DFT results

crystal & space group & case & functional & remark & result & experimental value \\
\hline
LiPdTl2 & P4/mmm, #123 & - & DFT-r2SCAN & - & mean atomic volume 19.8 A^3/atom & - \\
Ga2BAs3O12 & C2 & - & DFT-HSE06 & - & magnetic moment per atom 0.00 μB per atom & - \\
rocksalt dysprosium arsenide & - & - & DFT-r2SCAN & 4f moments left out & magnetic moment per atom 0.00 μB per atom & - \\
B2 TiCo & Pm-3m & - & DFT-r2SCAN & - & E_form -0.41 eV atom⁻¹ & formation enthalpy -82.6 kJ/mol (298 K, direct synthesis calorimetry) \\
Li3Al2Nb3O12 & R3, #146 & - & DFT-HSE06 & - & calculated minimum direct energy gap 4.27 eV & - \\
ordered Hg0.5Zn0.5Cl2 & I-4, #82 & - & DFT-HSE06 & - & calculated minimum direct energy gap 3.92 eV & - \\
BiThTe & P4/nmm, #129 & - & DFT-r2SCAN & - & electrical resistivity due to phonon scattering at room temperature along the least resistive direction 15.91 μΩ cm; electrical resistivity anisotropy ratio (max/min) 16.68; r2SCAN electron-phonon resistivity at 77 K in the Ziman approximation 5.01 μΩ cm; phonon-limited (1/ρ)(dρ/dT) at room temperature from r2SCAN 0.34 % per K; electron transport lifetime τtr at room temperature (Drude model, r2SCAN) 11.8 fs; plasma energy ħω_p (r2SCAN) 4.24 eV & - \\
BiSbO3 & F-43m & - & r2SCAN+rVV10 & - & crystal density 7.29 g/cm^3; E_hull (compound itself excluded from the hull) 72 meV/atom; crystal binding energy relative to isolated atoms 4.14 eV atom⁻¹ & - \\
GaF3 (gallium trifluoride) & Fd-3m, #227 & temperature: 300 & Boltzmann equation in PET-MAD, on a structure that the potential relaxed and DFT didn't & - & relative coherence contribution to the lattice thermal conductivity at room temperature (BTE, machine-learned potential) 9 %; MLIP-BTE ratio of four-phonon to total scattering for heat-conducting modes at room temperature 8 %; phonon MFP at 50% of cumulative κL at room temperature from the Boltzmann transport equation with an MLIP 30.2 nm & - \\
ordered TlI0.5Br0.5 & P6_3/mmc, #194 & - & mBJ & - & calculated mBJ band gap indirectness (E_dir − Eg) 0.00 eV & - \\
Li3SbS4 (lithium thioantimonate) & Pmn2_1, #31 & - & rev-vdW-DF2 & - & magnetic moment per atom 0.00 μB per atom & - \\
NaBi3O4Br2 & Amm2, #38 & - & DFT-r2SCAN & - & high-frequency relative permittivity 5.06; frequency of the softest optical mode at the Brillouin-zone center 58 1/cm; highest Γ-point phonon frequency including LO–TO splitting 571 1/cm; average frequency of the IR-active modes 76 1/cm & - \\
RaZrO3 & Pm-3m, #221 & - & DFT-r2SCAN & - & magnetic moment per atom 0.00 μB per atom & - \\
SrBe2P2 & I4/mmm, #139 & - & r2SCAN+rVV10 & - & crystal density 3.34 g/cm^3; crystal binding energy relative to isolated atoms 4.21 eV atom⁻¹ & - \\
PbCdHf2O6 & R3, #146 & - & DFT-r2SCAN & - & E_form -2.74 eV atom⁻¹ & - \\
Li3IrAs & R3m, #160 & - & the learned potential PET-MAD, at its own relaxed structure and not DFT's & - & MLFF-relaxed volume 13.66 A^3/atom; formation energy of the structure optimised solely with a machine-learnt potential -0.473 eV atom⁻¹; energy above hull after MLIP-only relaxation 186 meV/atom & - \\